DFT results

Task: estimate the SevenNet-0 (machine-learned potential) result for BaLaPt₂Bi₂ (P3̄m1).
Answer: formation energy -0.90 eV per atom

In the lab, AgAlSe2 (chalcopyrite, I-42d) at ambient pressure shows a band gap of 2.55 eV.
Task: estimate the HLE16 result for chalcopyrite silver aluminum selenide (at 2 GPa).
Answer: computed band gap 2.60 eV

Task: estimate the vdW-DF3-opt2 result for Ca₂SCl₂ (P3̄m1).
Answer: formation energy -2.53 eV per atom

Experimentally, WSe2 (P63/mmc) has a = 3.286 Å (synchrotron powder XRD) and a density of 9.2 g/cm³.
Task: estimate the r2SCAN+D3(BJ) result for 2H-tungsten diselenide.
Answer: unit-cell edge length a 3.297 Å, unit-cell parameter c 13.08 Å, density 9.219 g/cm3, mean distance to the closest neighbouring atom 2.528 Å and shortest distance between tungsten and a neighbouring atom 2.528 Å